Relaxed structures from a DFT study of Fe on Y's site in Y2O3 (Ia-3)

They can include metastable forms and reference structures, such as a clean host or a free molecule. Learned potentials proposed many of the starting structures, and made any amorphous part.

A periodic cell (FeO48Y31, charge +3, net moment 4 μB), relaxed in HSE06:
80
Lattice="0 0 -10.6087 0 10.6087 0 10.6087 0 0" pbc="T T T"
Y 8.002 2.247 -10.568
Y 5.316 5.311 -10.604
Y 10.599 5.302 -10.6
Y 5.305 10.6 -10.603
Y 2.647 2.993 -10.547
O 9.343 9.377 -9.841
O 3.859 1.392 -9.58
O 6.83 3.908 -9.576
O 1.489 6.753 -9.579
O 9.828 1.273 -9.374
O 1.235 9.83 -9.344
O 1.045 3.855 -9.211
O 6.362 6.818 -9.25
O 4.165 9.131 -9.239
O 6.747 1.032 -9.125
O 3.921 4.251 -9.136
O 9.233 6.447 -9.132
Y 0.028 7.978 -8.358
Y 5.335 2.666 -8.304
Y 2.998 0.055 -7.975
Y 2.321 5.338 -7.951
Y 7.634 5.316 -7.981
Y 8.355 10.579 -7.989
Y 0.054 2.648 -7.628
Y 5.276 7.969 -7.632
O 1.374 1.016 -6.773
O 9.259 4.244 -6.828
O 3.934 6.356 -6.774
O 9.563 9.113 -6.756
O 6.691 9.574 -6.824
O 4.24 1.483 -6.701
O 6.365 3.832 -6.692
O 1.05 6.824 -6.7
O 9.125 1.368 -6.452
O 6.79 6.693 -6.37
O 3.792 9.253 -6.351
O 1.516 3.909 -6.344
Y 5.321 0.009 -5.322
Y 2.592 2.235 -5.333
Y 7.97 2.978 -5.337
Y 10.607 5.304 -5.304
Y 5.382 5.354 -5.338
Y 2.65 7.614 -5.282
Y 7.948 8.304 -5.337
Y 10.591 10.585 -5.31
O 3.711 3.926 -4.269
O 9.112 6.686 -4.261
O 6.839 1.349 -4.233
O 1.487 9.235 -4.158
O 1.009 1.467 -3.875
O 9.559 3.78 -3.915
O 4.238 6.724 -3.91
O 6.338 9.114 -3.924
O 9.211 9.555 -3.86
O 3.909 1.179 -3.764
O 6.667 4.237 -3.827
O 1.357 6.361 -3.781
Y 10.541 7.951 -2.998
Y 5.423 2.617 -2.917
Y 8.302 5.275 -2.666
Y 2.231 0.039 -2.615
Y 2.946 5.345 -2.562
Y 7.627 10.52 -2.648
Y 10.578 2.632 -2.258
Y 5.275 7.945 -2.312
O 1.365 4.171 -1.466
O 6.69 6.355 -1.497
O 3.856 9.588 -1.508
O 6.463 1.474 -1.369
O 4.243 3.805 -1.409
O 9.569 6.748 -1.396
O 9.375 0.775 -1.272
O 0.777 9.349 -1.242
O 9.117 3.853 -1.04
O 3.776 6.718 -1.025
O 6.747 9.21 -1.045
O 1.266 1.24 -0.784
Y 7.959 7.613 -0.071
Fe 10.605 0 -0.004
Y 2.616 8.374 -0.026

A periodic cell (FeO48Y31, charge -3, net moment 4 μB), relaxed in HSE06:
80
Lattice="0 0 -10.6087 0 10.6087 0 10.6087 0 0" pbc="T T T"
Y 7.939 7.609 -10.6
Y 2.534 2.897 -10.454
Fe 0.52 0.534 -9.983
O 3.986 1.402 -9.66
O 6.789 3.917 -9.588
O 1.484 6.725 -9.563
O 8.907 9.091 -9.373
O 9.534 1.517 -9.266
O 0.943 3.985 -9.204
O 6.308 6.776 -9.239
O 4.266 9.147 -9.227
O 6.721 1.048 -9.127
O 3.907 4.278 -9.114
O 9.213 6.322 -9.141
O 1.373 9.549 -9.141
Y 5.317 2.651 -8.34
Y 10.561 8.003 -8.347
Y 2.926 0.155 -8.051
Y 2.272 5.318 -7.965
Y 7.611 5.29 -7.978
Y 8.309 10.604 -7.979
Y 0.163 2.539 -7.688
Y 5.277 7.981 -7.621
O 9.208 4.277 -6.799
O 3.915 6.349 -6.796
O 6.676 9.563 -6.796
O 4.283 1.497 -6.701
O 6.348 3.817 -6.696
O 1.022 6.794 -6.699
O 1.416 0.94 -6.608
O 9.575 9.112 -6.643
O 9.153 1.382 -6.356
O 6.779 6.682 -6.363
O 1.497 3.906 -6.333
O 3.807 9.214 -6.341
Y 2.648 2.27 -5.285
Y 7.984 2.992 -5.335
Y 5.294 5.295 -5.316
Y 10.59 5.278 -5.342
Y 2.631 7.611 -5.321
Y 7.95 8.296 -5.314
Y 5.271 10.59 -5.329
Y 10.588 10.606 -5.262
O 6.775 1.372 -4.306
O 3.815 3.917 -4.262
O 9.091 6.655 -4.291
O 1.465 9.21 -4.296
O 6.321 9.089 -3.958
O 1.042 1.485 -3.892
O 9.561 3.818 -3.939
O 4.248 6.78 -3.932
O 3.914 1.022 -3.818
O 6.681 4.248 -3.833
O 1.374 6.307 -3.84
O 9.201 9.521 -3.801
Y 5.286 2.632 -3
Y 0.013 7.938 -3.004
Y 7.607 0.011 -2.671
Y 8.297 5.298 -2.664
Y 2.988 5.274 -2.626
Y 2.261 10.566 -2.599
Y 10.605 2.628 -2.293
Y 5.298 7.948 -2.316
O 9.077 1.243 -1.712
O 1.379 4.271 -1.46
O 6.655 6.322 -1.52
O 1.243 8.895 -1.53
O 3.972 9.572 -1.497
O 6.308 1.465 -1.401
O 4.275 3.809 -1.401
O 9.521 6.812 -1.408
O 1.494 1.376 -1.086
O 3.818 6.673 -1.051
O 6.811 9.202 -1.088
O 9.11 3.976 -1.038
Y 7.994 2.275 -0.06
Y -0.001 5.347 -0.024
Y 5.276 5.268 -0.02
Y 2.637 8.311 -0.015
Y 5.346 10.586 -0.003

A periodic cell (FeO48Y31, charge +2, net moment 3 μB), relaxed in DD-RSH-CAM with forces of up to 0.27 eV/Å left:
80
Lattice="0 0 -10.6087 0 10.6087 0 10.6087 0 0" pbc="T T T"
Y 7.968 2.273 -10.601
Y 2.734 3.083 -10.526
O 9.156 9.251 -9.681
O 3.853 1.413 -9.563
O 6.813 3.916 -9.567
O 1.46 6.778 -9.566
O 9.671 1.341 -9.329
O 1.064 3.869 -9.22
O 6.353 6.808 -9.238
O 4.144 9.133 -9.237
O 6.713 1.04 -9.135
O 3.947 4.293 -9.107
O 9.218 6.351 -9.143
O 1.175 9.834 -9.087
Y 5.35 2.669 -8.303
Y 10.542 7.884 -8.309
Y 7.609 5.301 -7.953
Y 8.319 10.593 -7.971
Y 3.088 0.075 -7.907
Y 2.3 5.335 -7.935
Y 0.035 2.629 -7.64
Y 5.291 7.95 -7.607
O 1.403 1.009 -6.799
O 9.242 4.239 -6.813
O 3.909 6.366 -6.772
O 6.69 9.557 -6.81
O 4.28 1.494 -6.683
O 6.365 3.824 -6.693
O 1.027 6.787 -6.691
O 9.559 9.113 -6.73
O 9.143 1.372 -6.405
O 1.488 3.904 -6.364
O 6.777 6.688 -6.363
O 3.82 9.239 -6.338
Y 2.66 2.311 -5.291
Y 7.959 2.99 -5.331
Y 0.001 5.286 -5.309
Y 5.306 5.299 -5.304
Y 2.653 7.601 -5.287
Y 7.946 8.296 -5.324
Y 5.333 10.602 -5.297
Y 10.602 10.6 -5.316
O 6.814 1.372 -4.248
O 3.826 3.907 -4.25
O 9.136 6.694 -4.249
O 1.47 9.201 -4.184
O 1.046 1.467 -3.906
O 9.556 3.798 -3.925
O 4.244 6.766 -3.92
O 6.363 9.114 -3.924
O 3.927 1.04 -3.818
O 6.695 4.248 -3.836
O 1.365 6.351 -3.794
O 9.224 9.554 -3.845
Y 5.328 2.653 -2.997
Y 10.55 7.948 -3.004
Y 2.999 5.276 -2.668
Y 8.293 5.292 -2.672
Y 2.322 10.589 -2.711
Y 7.611 10.575 -2.656
Y 10.54 2.644 -2.334
Y 5.304 7.94 -2.333
O 1.388 4.135 -1.492
O 6.692 6.352 -1.502
O 3.895 9.535 -1.512
O 9.296 0.912 -1.392
O 6.392 1.47 -1.383
O 4.28 3.834 -1.369
O 9.581 6.777 -1.389
O 1.572 1.437 -1.06
O 9.124 3.888 -1.066
O 6.76 9.215 -1.054
O 0.938 9.438 -1.105
O 3.794 6.695 -1.049
Y 2.698 8.288 -0.058
Y 5.311 0.008 -0.019
Y 5.337 5.313 -0.007
Y 10.604 5.286 -0.018
Y 7.939 7.598 -0.037
Fe 10.288 10.532 -0.002

A periodic cell (FeO48Y31, charge +1, net moment 4 μB), relaxed in DD-RSH-CAM with forces of up to 0.18 eV/Å left:
80
Lattice="0 0 -10.6087 0 10.6087 0 10.6087 0 0" pbc="T T T"
Y 8.003 2.258 -10.589
Y 2.642 2.984 -10.58
Y 5.278 5.284 -10.602
Y 5.3 10.599 -10.6
O 9.195 9.39 -9.867
O 3.84 1.378 -9.559
O 6.806 3.913 -9.559
O 1.491 6.709 -9.547
O 9.675 1.404 -9.282
O 1.053 3.849 -9.219
O 6.34 6.784 -9.24
O 4.162 9.128 -9.226
O 1.178 9.662 -9.244
O 6.726 1.027 -9.121
O 3.923 4.241 -9.115
O 9.226 6.449 -9.127
Y 5.319 2.645 -8.306
Y 0.065 7.908 -8.268
Y 2.965 0.029 -7.968
Y 8.338 0.066 -7.918
Y 2.325 5.295 -7.944
Y 7.605 5.313 -7.949
Y 0.027 2.647 -7.633
Y 5.284 7.964 -7.615
O 1.382 1.049 -6.766
O 9.237 4.259 -6.804
O 3.919 6.36 -6.777
O 9.551 9.139 -6.774
O 6.694 9.578 -6.8
O 4.246 1.471 -6.698
O 6.355 3.825 -6.694
O 1.056 6.804 -6.691
O 9.127 1.392 -6.372
O 1.493 3.918 -6.353
O 6.771 6.696 -6.362
O 3.797 9.231 -6.364
Y 0.015 0.001 -5.299
Y 2.666 2.301 -5.292
Y 7.95 3.005 -5.31
Y 0.005 5.293 -5.294
Y 5.302 5.301 -5.3
Y 2.664 7.607 -5.276
Y 7.941 8.304 -5.323
Y 5.297 10.604 -5.298
O 9.123 6.686 -4.268
O 6.805 1.371 -4.246
O 3.828 3.916 -4.248
O 1.478 9.227 -4.236
O 1.045 1.477 -3.891
O 9.566 3.803 -3.917
O 4.259 6.786 -3.907
O 6.357 9.117 -3.902
O 9.222 9.558 -3.865
O 3.919 1.046 -3.806
O 6.692 4.244 -3.826
O 1.376 6.358 -3.807
Y 5.315 2.64 -2.991
Y 10.586 7.974 -2.995
Y 8.314 5.276 -2.677
Y 2.271 0.005 -2.635
Y 2.995 5.292 -2.649
Y 7.636 10.579 -2.634
Y 10.598 2.631 -2.27
Y 5.277 7.949 -2.297
O 1.381 4.222 -1.472
O 6.679 6.328 -1.491
O 3.902 9.563 -1.482
O 9.312 0.937 -1.396
O 6.395 1.455 -1.377
O 4.243 3.798 -1.369
O 9.559 6.747 -1.4
O 0.933 9.251 -1.353
O 9.132 3.893 -1.042
O 3.787 6.694 -1.045
O 6.814 9.206 -0.99
O 1.406 1.335 -0.931
Fe 0.085 0.123 -0.104
Y 7.912 7.509 -0.073
Y 0.013 5.298 -0.006
Y 2.583 8.354 -0.03

A periodic cell (FeO48Y31, net moment 5 μB), relaxed in DD-RSH-CAM with forces of up to 0.12 eV/Å left:
80
Lattice="0 0 -10.6087 0 10.6087 0 10.6087 0 0" pbc="T T T"
Y 8.002 2.247 -10.595
Y 2.632 2.98 -10.586
O 9.22 9.288 -9.69
O 3.849 1.391 -9.562
O 6.806 3.911 -9.565
O 1.476 6.723 -9.573
O 9.689 1.385 -9.291
O 1.047 3.849 -9.22
O 6.363 6.802 -9.238
O 4.218 9.138 -9.229
O 1.317 9.691 -9.228
O 6.721 1.038 -9.134
O 3.92 4.255 -9.123
O 9.225 6.39 -9.139
Y 0.013 8.003 -8.364
Y 5.322 2.656 -8.309
Y 2.978 0.026 -7.978
Y 2.301 5.323 -7.956
Y 7.615 5.312 -7.965
Y 8.36 10.596 -8.004
Y 0.024 2.633 -7.63
Y 5.293 7.962 -7.619
O 1.39 1.049 -6.762
O 9.235 4.248 -6.802
O 3.917 6.359 -6.783
O 6.696 9.561 -6.811
O 4.254 1.488 -6.69
O 6.358 3.829 -6.692
O 1.044 6.806 -6.7
O 9.567 9.13 -6.725
O 9.137 1.381 -6.39
O 1.487 3.921 -6.356
O 6.78 6.69 -6.364
O 3.808 9.236 -6.364
Y 5.305 0.001 -5.308
Y 2.654 2.302 -5.288
Y 7.961 2.992 -5.319
Y 0 5.303 -5.305
Y 5.304 5.306 -5.306
Y 2.644 7.615 -5.299
Y 7.951 8.307 -5.323
Y 0 10.607 -5.308
O 3.828 3.918 -4.253
O 9.119 6.686 -4.26
O 6.801 1.374 -4.247
O 1.472 9.226 -4.222
O 1.037 1.477 -3.889
O 9.559 3.799 -3.913
O 4.246 6.781 -3.921
O 6.35 9.121 -3.924
O 9.216 9.562 -3.854
O 3.911 1.046 -3.805
O 6.69 4.247 -3.829
O 1.372 6.363 -3.809
Y 5.311 2.645 -2.994
Y 10.579 7.977 -2.985
Y 2.99 5.292 -2.651
Y 8.306 5.288 -2.659
Y 2.246 0.014 -2.608
Y 7.627 10.579 -2.636
Y 5.287 7.951 -2.305
Y 10.597 2.607 -2.249
O 1.38 4.221 -1.472
O 6.685 6.351 -1.49
O 3.885 9.569 -1.482
O 9.288 0.919 -1.388
O 6.39 1.471 -1.385
O 4.246 3.809 -1.374
O 9.561 6.758 -1.394
O 0.922 9.219 -1.325
O 3.799 6.696 -1.051
O 9.129 3.885 -1.043
O 6.756 9.217 -1.05
O 1.385 1.319 -0.921
Y 5.302 0 -0.003
Fe 10.606 0 -0.003
Y 5.303 5.306 -0.001
Y 10.605 5.303 -0.001
Y 7.975 7.627 -0.031
Y 2.606 8.362 -0.016

A periodic cell (FeO48Y31, charge -2, net moment 3 μB), relaxed in DD-RSH-CAM:
80
Lattice="0 0 -10.6087 0 10.6087 0 10.6087 0 0" pbc="T T T"
Y 7.944 7.604 -10.598
Y 2.6 2.967 -10.535
Fe 0.555 0.475 -10.113
O 3.939 1.401 -9.603
O 6.786 3.912 -9.581
O 1.472 6.719 -9.562
O 8.909 9.073 -9.364
O 9.539 1.49 -9.24
O 1.014 3.932 -9.217
O 6.315 6.764 -9.233
O 4.25 9.145 -9.219
O 6.712 1.043 -9.138
O 3.909 4.256 -9.114
O 9.214 6.299 -9.147
O 1.344 9.554 -9.119
Y 5.333 2.646 -8.335
Y 10.548 7.986 -8.338
Y 2.965 0.08 -8.018
Y 2.279 5.33 -7.964
Y 7.607 5.287 -7.976
Y 8.308 10.597 -7.984
Y 0.074 2.585 -7.662
Y 5.293 7.973 -7.615
O 9.224 4.25 -6.804
O 3.916 6.358 -6.79
O 6.673 9.563 -6.783
O 1.398 1.009 -6.677
O 4.251 1.495 -6.705
O 6.357 3.818 -6.693
O 1.03 6.787 -6.698
O 9.574 9.125 -6.646
O 1.498 3.909 -6.359
O 6.779 6.683 -6.362
O 3.807 9.225 -6.36
O 9.146 1.389 -6.348
Y 2.645 2.28 -5.281
Y 7.974 2.994 -5.319
Y 5.298 5.296 -5.313
Y 10.596 5.292 -5.334
Y 2.634 7.609 -5.319
Y 7.953 8.305 -5.312
Y 5.28 10.598 -5.318
Y 10.592 10.607 -5.281
O 6.761 1.38 -4.295
O 3.817 3.919 -4.253
O 9.103 6.665 -4.284
O 1.466 9.219 -4.303
O 1.049 1.474 -3.892
O 9.562 3.831 -3.939
O 4.249 6.78 -3.928
O 6.324 9.104 -3.948
O 3.908 1.029 -3.824
O 6.682 4.249 -3.83
O 1.379 6.318 -3.847
O 9.205 9.534 -3.813
Y 5.29 2.632 -3.004
Y 0.012 7.944 -3.006
Y 7.602 0.014 -2.667
Y 8.304 5.3 -2.659
Y 2.994 5.295 -2.638
Y 2.264 10.559 -2.616
Y 10.587 2.636 -2.307
Y 5.3 7.954 -2.307
O 9.071 1.25 -1.707
O 1.391 4.263 -1.468
O 6.663 6.326 -1.508
O 1.242 8.917 -1.527
O 3.958 9.574 -1.487
O 6.299 1.462 -1.395
O 4.248 3.806 -1.386
O 9.534 6.798 -1.405
O 1.459 1.375 -1.052
O 6.795 9.205 -1.076
O 9.126 3.963 -1.038
O 3.827 6.678 -1.046
Y 7.999 2.263 -0.05
Y 5.294 5.28 -0.014
Y 10.605 5.328 -0.018
Y 2.634 8.301 -0.02
Y 5.327 10.595 -0.008

A periodic cell (FeO48Y31, charge -3, net moment 2 μB), relaxed in DD-RSH-CAM:
80
Lattice="0 0 -10.6087 0 10.6087 0 10.6087 0 0" pbc="T T T"
Y 7.94 7.603 -10.598
Y 2.617 8.316 -10.607
Y 2.555 2.922 -10.513
Fe 0.595 0.598 -10.006
O 3.959 1.408 -9.616
O 6.776 3.909 -9.585
O 1.475 6.702 -9.57
O 8.893 9.072 -9.359
O 9.458 1.565 -9.204
O 0.994 3.96 -9.203
O 9.204 6.3 -9.153
O 6.313 6.761 -9.233
O 4.276 9.152 -9.225
O 6.7 1.041 -9.136
O 3.906 4.255 -9.109
O 1.407 9.457 -9.045
Y 5.32 2.639 -8.337
Y 10.558 8 -8.339
Y 2.922 0.097 -8.054
Y 8.315 0.005 -7.994
Y 2.273 5.321 -7.971
Y 7.608 5.282 -7.981
Y 0.097 2.557 -7.689
Y 5.291 7.984 -7.62
O 9.208 4.263 -6.789
O 3.917 6.356 -6.794
O 6.679 9.57 -6.785
O 1.408 0.995 -6.651
O 4.254 1.502 -6.704
O 6.355 3.817 -6.693
O 1.025 6.777 -6.702
O 9.571 9.122 -6.64
O 1.501 3.907 -6.355
O 6.776 6.682 -6.364
O 9.151 1.386 -6.335
O 3.822 9.209 -6.347
Y 2.639 2.274 -5.29
Y 7.983 2.991 -5.319
Y 5.293 5.295 -5.316
Y 10.596 5.278 -5.338
Y 2.63 7.609 -5.329
Y 7.952 8.304 -5.317
Y 5.272 10.598 -5.333
Y 10.597 10.606 -5.278
O 6.761 1.377 -4.296
O 3.816 3.917 -4.255
O 9.099 6.659 -4.288
O 1.457 9.205 -4.312
O 6.322 9.1 -3.953
O 1.04 1.476 -3.91
O 9.569 3.826 -3.931
O 4.246 6.777 -3.928
O 3.907 1.026 -3.834
O 6.681 4.247 -3.834
O 1.376 6.314 -3.85
O 9.198 9.525 -3.813
Y 5.282 2.63 -3.002
Y 0.011 7.942 -3.008
Y 7.602 0.012 -2.67
Y 8.303 5.294 -2.658
Y 2.989 5.292 -2.627
Y 2.271 10.56 -2.611
Y 0.004 2.617 -2.294
Y 5.293 7.953 -2.307
O 9.071 1.252 -1.716
O 1.385 4.277 -1.459
O 6.657 6.323 -1.511
O 1.252 8.893 -1.539
O 3.97 9.572 -1.49
O 6.299 1.458 -1.405
O 4.262 3.822 -1.402
O 9.524 6.798 -1.412
O 1.567 1.409 -1.155
O 6.798 9.199 -1.086
O 9.12 3.971 -1.04
O 3.825 6.68 -1.042
Y 7.999 2.273 -0.052
Y 5.277 5.273 -0.013
Y 10.605 5.333 -0.014
Y 5.332 10.597 -0.005

A periodic cell (FeO48Y31, charge +3), relaxed in DD-RSH-CAM with forces of up to 0.16 eV/Å left:
80
Lattice="0 0 -10.6087 0 10.6087 0 10.6087 0 0" pbc="T T T"
Y 7.968 2.289 -10.587
Y 5.269 5.274 -10.598
Y 5.293 10.602 -10.606
Y 2.652 2.999 -10.55
O 9.819 9.459 -9.719
O 6.805 3.905 -9.568
O 3.849 1.382 -9.543
O 9.731 1.401 -9.456
O 1.456 6.763 -9.528
O 0.577 9.742 -9.379
O 6.317 6.795 -9.253
O 1.062 3.882 -9.221
O 4.004 9.131 -9.221
O 6.747 1.023 -9.126
O 3.923 4.237 -9.114
O 9.181 6.419 -9.136
Y 5.347 2.662 -8.305
Y 10.577 7.763 -8.194
Y 8.374 0.049 -7.935
Y 2.345 5.302 -7.928
Y 7.586 5.302 -7.941
Y 3.098 0.102 -7.844
Y 0.054 2.664 -7.651
Y 5.272 7.955 -7.612
O 1.407 1.019 -6.797
O 9.249 4.263 -6.816
O 3.922 6.37 -6.765
O 9.551 9.116 -6.76
O 6.714 9.579 -6.824
O 4.286 1.484 -6.675
O 6.365 3.822 -6.693
O 1.061 6.756 -6.652
O 9.146 1.388 -6.442
O 1.497 3.895 -6.367
O 6.768 6.702 -6.374
O 3.837 9.247 -6.324
Y 5.34 -0.001 -5.275
Y 2.673 2.32 -5.267
Y 7.963 2.995 -5.323
Y 0.02 5.272 -5.273
Y 5.31 5.301 -5.298
Y 2.667 7.607 -5.259
Y 7.944 8.296 -5.33
Y 0.017 10.606 -5.304
O 9.135 6.691 -4.265
O 6.837 1.359 -4.24
O 3.835 3.913 -4.245
O 1.482 9.236 -4.209
O 1.055 1.49 -3.883
O 9.57 3.793 -3.917
O 4.257 6.776 -3.898
O 6.365 9.116 -3.888
O 9.217 9.571 -3.869
O 3.932 1.052 -3.798
O 6.702 4.237 -3.838
O 1.378 6.366 -3.777
Y 5.333 2.643 -2.986
Y 10.561 7.98 -3
Y 2.268 0.017 -2.656
Y 2.997 5.274 -2.658
Y 8.307 5.271 -2.698
Y 7.604 10.537 -2.666
Y 0.007 2.68 -2.293
Y 5.271 7.937 -2.31
O 1.38 4.199 -1.475
O 6.673 6.321 -1.487
O 3.885 9.549 -1.489
O 9.401 0.81 -1.355
O 6.43 1.436 -1.375
O 4.244 3.788 -1.36
O 9.555 6.755 -1.399
O 0.861 9.414 -1.313
O 9.133 3.87 -1.071
O 3.765 6.7 -1.041
O 6.812 9.192 -0.974
O 1.282 1.322 -0.839
Fe 10.584 0.213 -0.23
Y 7.878 7.477 -0.106
Y 2.601 8.297 -0.093
Y 0.002 5.291 -0.02

A periodic cell (FeO48Y31, charge +3, net moment 4 μB), relaxed in DD-RSH-CAM with forces of up to 0.16 eV/Å left:
80
Lattice="0 0 -10.6087 0 10.6087 0 10.6087 0 0" pbc="T T T"
Y 7.882 2.36 -10.581
Y 2.672 3.009 -10.572
Y 5.271 5.296 -10.596
Y 5.274 10.593 -10.587
O 6.785 3.928 -9.556
O 9.773 9.359 -9.602
O 3.835 1.384 -9.533
O 9.644 1.415 -9.54
O 1.458 6.728 -9.509
O 1.063 3.854 -9.228
O 6.324 6.809 -9.247
O 4.009 9.134 -9.215
O 0.56 9.629 -9.231
O 6.723 1.04 -9.12
O 3.933 4.248 -9.111
O 9.174 6.371 -9.14
Y 5.325 2.664 -8.29
Y 10.556 7.726 -8.157
Y 8.373 0.029 -7.963
Y 2.345 5.293 -7.926
Y 7.58 5.312 -7.931
Y 3.073 0.097 -7.849
Y 0.044 2.676 -7.653
Y 5.273 7.961 -7.614
O 1.387 1.027 -6.806
O 9.244 4.267 -6.811
O 3.928 6.37 -6.768
O 6.707 9.583 -6.834
O 4.263 1.485 -6.682
O 6.359 3.824 -6.686
O 9.535 9.103 -6.704
O 1.08 6.74 -6.627
O 9.135 1.39 -6.471
O 1.481 3.888 -6.369
O 6.77 6.71 -6.362
O 3.829 9.251 -6.333
Y 0.003 0.002 -5.302
Y 5.323 0.007 -5.303
Y 2.658 2.319 -5.277
Y 7.959 2.996 -5.328
Y 0.021 5.281 -5.271
Y 5.307 5.308 -5.299
Y 2.668 7.61 -5.261
Y 7.94 8.298 -5.323
O 6.81 1.368 -4.258
O 3.826 3.916 -4.252
O 9.135 6.707 -4.259
O 1.468 9.237 -4.231
O 1.049 1.493 -3.899
O 9.576 3.807 -3.925
O 4.263 6.78 -3.899
O 6.338 9.117 -3.905
O 3.934 1.054 -3.813
O 6.703 4.244 -3.839
O 1.382 6.368 -3.777
O 9.214 9.622 -3.795
Y 5.319 2.658 -3.001
Y 10.584 7.979 -2.984
Y 2.312 0.009 -2.671
Y 3.01 5.291 -2.663
Y 8.309 5.281 -2.694
Y 7.513 10.533 -2.689
Y 0.066 2.746 -2.326
Y 5.277 7.932 -2.303
O 9.375 0.832 -1.47
O 1.396 4.248 -1.478
O 6.691 6.332 -1.475
O 3.913 9.541 -1.485
O 6.403 1.447 -1.377
O 4.262 3.806 -1.367
O 9.558 6.752 -1.392
O 0.971 9.296 -1.314
O 9.139 3.861 -1.083
O 1.433 1.363 -0.961
O 3.785 6.695 -1.04
O 6.808 9.199 -0.971
Fe 0.149 0.174 -0.205
Y 7.904 7.494 -0.089
Y 2.611 8.255 -0.084
Y 0.004 5.292 -0.007

A periodic cell (FeO48Y31, charge -3, net moment 4 μB), relaxed in DD-RSH-CAM with forces of up to 0.13 eV/Å left:
80
Lattice="0 0 -10.6087 0 10.6087 0 10.6087 0 0" pbc="T T T"
Y 7.939 7.606 -10.598
Y 2.527 2.891 -10.451
Fe 0.521 0.534 -9.996
O 4 1.409 -9.659
O 6.783 3.913 -9.583
O 1.478 6.723 -9.562
O 8.918 9.092 -9.376
O 9.511 1.512 -9.263
O 0.941 3.995 -9.196
O 6.311 6.771 -9.233
O 4.263 9.154 -9.222
O 6.721 1.048 -9.136
O 3.896 4.264 -9.121
O 9.208 6.322 -9.148
O 1.372 9.527 -9.137
Y 5.323 2.649 -8.344
Y 10.558 7.997 -8.348
Y 2.923 0.161 -8.057
Y 2.265 5.32 -7.966
Y 7.605 5.294 -7.975
Y 8.313 10.606 -7.982
Y 0.166 2.529 -7.691
Y 5.279 7.987 -7.613
O 9.197 4.288 -6.786
O 3.911 6.351 -6.793
O 6.681 9.568 -6.79
O 4.27 1.492 -6.71
O 6.35 3.821 -6.698
O 1.026 6.787 -6.703
O 1.421 0.94 -6.598
O 9.57 9.117 -6.645
O 9.155 1.386 -6.354
O 6.771 6.686 -6.361
O 1.488 3.893 -6.346
O 3.825 9.199 -6.323
Y 2.646 2.266 -5.282
Y 7.988 2.999 -5.333
Y 5.294 5.297 -5.314
Y 10.589 5.28 -5.342
Y 2.633 7.605 -5.317
Y 7.95 8.3 -5.313
Y 5.272 10.591 -5.328
Y 10.584 10.603 -5.262
O 6.77 1.377 -4.302
O 3.817 3.915 -4.261
O 9.098 6.661 -4.285
O 1.456 9.204 -4.297
O 6.325 9.097 -3.951
O 1.04 1.477 -3.893
O 9.565 3.825 -3.934
O 4.249 6.773 -3.926
O 3.91 1.026 -3.827
O 6.686 4.25 -3.841
O 1.377 6.31 -3.844
O 9.196 9.518 -3.802
Y 5.29 2.636 -3.007
Y 0.013 7.938 -3.006
Y 7.604 0.013 -2.674
Y 8.301 5.299 -2.661
Y 2.996 5.278 -2.621
Y 2.263 10.562 -2.61
Y 10.607 2.629 -2.296
Y 5.298 7.949 -2.311
O 9.079 1.244 -1.703
O 1.383 4.27 -1.455
O 6.661 6.328 -1.512
O 1.244 8.906 -1.529
O 3.969 9.571 -1.492
O 6.309 1.456 -1.408
O 4.292 3.828 -1.416
O 9.52 6.81 -1.411
O 1.498 1.376 -1.11
O 6.81 9.199 -1.091
O 9.117 3.972 -1.04
O 3.825 6.678 -1.046
Y 7.986 2.274 -0.065
Y 5.277 5.269 -0.02
Y 10.607 5.346 -0.025
Y 2.636 8.312 -0.012
Y 5.346 10.583 -0.005

A periodic cell (FeO48Y31, charge +3, net moment 4 μB), relaxed in HSE06 with forces of up to 0.23 eV/Å left:
80
Lattice="0 0 -10.6087 0 10.6087 0 10.6087 0 0" pbc="T T T"
Y 2.681 3.019 -10.567
Y 5.316 5.29 -10.602
O 9.803 1.368 -9.565
O 6.825 3.903 -9.581
O 9.319 9.23 -9.592
O 3.857 1.382 -9.543
O 1.463 6.776 -9.506
O 0.109 9.615 -9.393
O 1.075 3.864 -9.223
O 6.341 6.817 -9.243
O 3.996 9.107 -9.218
O 6.767 1.02 -9.136
O 3.958 4.262 -9.102
O 9.194 6.309 -9.136
Y 5.364 2.663 -8.311
Y 10.515 7.712 -8.163
Y 2.359 5.311 -7.93
Y 7.594 5.288 -7.941
Y 8.332 10.586 -7.924
Y 3.132 0.108 -7.834
Y 0.084 2.675 -7.635
Y 5.284 7.943 -7.609
O 1.412 0.993 -6.838
O 9.269 4.262 -6.814
O 3.933 6.37 -6.763
O 6.705 9.571 -6.824
O 4.314 1.489 -6.667
O 6.373 3.807 -6.686
O 9.555 9.084 -6.687
O 1.078 6.756 -6.626
O 9.157 1.384 -6.477
O 1.506 3.884 -6.37
O 6.784 6.692 -6.362
O 3.841 9.252 -6.311
Y 2.69 2.322 -5.276
Y 7.978 2.988 -5.327
Y 0.033 5.273 -5.263
Y 5.32 5.301 -5.297
Y 7.947 8.283 -5.305
Y 0.015 10.601 -5.306
Y 5.352 10.603 -5.26
Y 2.679 7.617 -5.244
O 3.833 3.916 -4.251
O 9.145 6.692 -4.252
O 6.856 1.361 -4.246
O 1.491 9.243 -4.182
O 1.065 1.508 -3.928
O 9.575 3.799 -3.929
O 4.278 6.782 -3.896
O 6.369 9.11 -3.89
O 9.229 9.569 -3.851
O 3.948 1.054 -3.792
O 6.712 4.248 -3.83
O 1.386 6.371 -3.764
Y 5.345 2.657 -2.992
Y 10.56 7.976 -3.001
Y 2.3 0.062 -2.657
Y 3.014 5.283 -2.658
Y 8.312 5.286 -2.677
Y 7.625 10.557 -2.66
Y 0.028 2.706 -2.325
Y 5.301 7.947 -2.301
O 9.353 0.928 -1.466
O 1.403 4.242 -1.481
O 6.704 6.347 -1.487
O 3.868 9.545 -1.485
O 6.396 1.452 -1.374
O 4.278 3.804 -1.366
O 9.59 6.787 -1.38
O 0.788 9.483 -1.263
O 9.138 3.89 -1.068
O 3.785 6.697 -1.021
O 6.801 9.211 -0.986
O 1.419 1.394 -0.945
Fe 10.592 0.267 -0.273
Y 7.939 7.54 -0.061
Y 2.637 8.252 -0.084
Y 7.959 2.291 -0.029
Y 0.012 5.286 -0.02
Y 5.298 10.601 -0.004
